Compound	Symmetry	System	Method	Remark	Result	measured
B11 TiAg	P4/nmm	-	r²SCAN	-	energy of formation -0.03 eV per atom	formation enthalpy -3.199 kJ/mol, or -0.01658 eV/atom (powder, direct synthesis calorimetry)
trigonal C1 N2 Ta6 (2-1-12)	No. 149	-	GGA-PBEsol	-	work function 3.75 eV	-
trigonal Cl2 Ge2 I2 Pt1 Te2 (0001)	No. 164	-	r2SCAN+rVV10	-	ionization potential 4.35 eV	-
monoclinic Be16 Mg7 N15	No. 12	-	r²SCAN	-	shear modulus 165 GPa; Young's modulus 385 GPa	-
N3S3F3	R-3	-	r2SCAN+rVV10	-	volume 14.9 Å³ per atom	-
cubic Cr1 Ga1 O6 Sr2	No. 225	-	r2SCAN+U	-	volume 11.3 Å³ per atom	-
Mg5Si3As6Te2	I-43m	-	HSE	-	energy of formation -0.49 eV per atom	-
InGeAsO6	P312	(2-1-12) surface	band alignment in G0W0 (on r2SCAN's bands)	about 0.7 eV less on a face of like energy	ionisation energy by G0W0 9.79 eV; electron affinity by G0W0 at the most stable face 5.22 eV	-